{"compound": "Cd4ZnSeTe4", "space_group": "R3m, No. 160", "method": "PBEsol", "remark": "without LO-TO splitting", "highest optical phonon frequency at Γ [cm⁻¹]": 189}
{"compound": "PtTe", "space_group": "R-3m, No. 166", "system": "under biaxial strain of +1.6% in the (0001) plane, other dimensions fixed", "method": "rVV10", "remark": "without LO-TO splitting", "highest optical phonon frequency at Γ [cm⁻¹]": 154, "measured": "PtTe (R-3m): highest zone-centre phonon 185.1 cm⁻¹ (film, Raman)"}
{"compound": "SrCaMgTeO6", "space_group": "Cm", "method": "r2SCAN", "remark": "without LO-TO splitting", "highest optical phonon frequency at Γ [cm⁻¹]": 765}
{"compound": "Li4CuNBrCl", "space_group": "Imm2, No. 44", "system": "(010)-plane biaxial strain: +0.5%", "method": "PBEsol", "remark": "without LO-TO splitting", "highest optical phonon frequency at Γ [cm⁻¹]": 764}
{"compound": "W3MoS3Se5", "space_group": "P3m1", "method": "rVV10", "remark": "without LO-TO splitting", "highest optical phonon frequency at Γ [cm⁻¹]": 394}
{"compound": "ZrPtS2Se2", "space_group": "P3m1, No. 156", "system": "cell parameters taken from TiPtS2Se2", "method": "rVV10", "remark": "without LO-TO splitting", "highest optical phonon frequency at Γ [cm⁻¹]": 328}
{"compound": "Au2ZnSiSe2S2", "space_group": "C2", "system": "on the lattice of Ag2ZnSiSe2S2", "method": "r2SCAN", "remark": "without LO-TO splitting", "highest optical phonon frequency at Γ [cm⁻¹]": 511}
{"compound": "D019 Ti3Sn", "space_group": "P63/mmc, No. 194", "method": "optB88-vdW", "remark": "without LO-TO splitting", "highest optical phonon frequency at Γ [cm⁻¹]": 257}